Computed values

Calculations on tetragonal ZnPtSr$_{2}$N in P4/mmm with AM05 yield a density of states within about 0.4 eV of the Fermi level of 0.595 states/eV per atom.

When unstrained InN (P63mc) is measured, the volume is 15.39 Å³/atom (diffraction). Calculations on cubic InN in F$\bar{4}$3m ([110] axis strained uniaxially by -1%) with SOGGA11 yield a volume of 15.7 Å³ per atom.

With N12, we obtain for cubic Cd$_{3}$GeN in Pm$\bar{3}$m (remark: without LO-TO splitting) a highest zone-center phonon of 388 cm⁻¹.

With BEEF-vdW, we obtain for Lu2SnN in R-3m a density of states within about 0.2 eV of the Fermi level of 0.271 states/eV per atom and a mean Fermi velocity of 6.319 10⁵ m/s.

With LDA, we obtain for trigonal Al$_{3}$N$_{2}$P in P3m1 a volume of 12.9 Å³ per atom.

With PET-MAD-S 1.6+D3(BJ) (machine-learned potential), we obtain for trigonal RuHfI$_{6}$ in P$\bar{3}$1m a volume of 34.8 Å³ per atom.

Calculations on Rb2ZnGeTe4 in I-42m with TM yield an electron effective mass of 0.33 electron masses.

Calculations on Cs2RbIrH6 in Fm-3m with PBEsol yield a volume of 17.2 Å³ per atom.

Calculations on tetragonal Al$_{3}$Cu$_{2}$Ru in P4/mmm with HSE06 yield a formation energy of -0.53 eV per atom.

With PBEsol, we obtain for tetragonal SnTiO$_{4}$ in I4$_{1}$md (remark: without LO-TO splitting) a highest zone-center phonon of 756 cm⁻¹.

With PBEsol, we obtain for trigonal Ni$_{2}$SrSb$_{2}$ in P$\bar{3}$m1 a formation energy of -0.39 eV per atom.

Calculations on orthorhombic SnMg$_{2}$O$_{4}$ in Cmc2$_{1}$ with HSE06 yield a theoretical band gap of 4.29 eV.

With r2SCAN, we obtain for hexagonal Zn$_{4}$AuZr in P6/mmm ((11$\bar{2}$0) biaxial strain, ε = +0.8%) a lowest optical phonon at the zone centre (negative if imaginary) of 68.13 cm⁻¹.

Calculations on rhombohedral ErKTe$_{2}$ in R$\bar{3}$m with MACE-MPA-0 (machine-learned potential) yield a formation energy of -1.41 eV per atom.

Calculations on CrFe2Ir9 in P-3m1 with LDA yield a theoretical band gap of 0.00 eV.

Calculations on VTiSn2C4 in P3m1 with PBEsol yield a lowest optical phonon at the zone centre (negative if imaginary) of 54.41 cm⁻¹.